Simulation summary

## cubic OsCaBa2O6 (Fm-3m), P = 12 GPa
PBE results
volume: 13.8 Å³ per atom
lab value: OsCaBa2O6 (Fm-3m) at ambient pressure: volume = 14.60 Å³/atom (diffraction)

## TiSTe, 2D form, +1.5% in-plane uniaxial strain perpendicular to the shortest lattice vector
rSCAN results
work function: 5.18 eV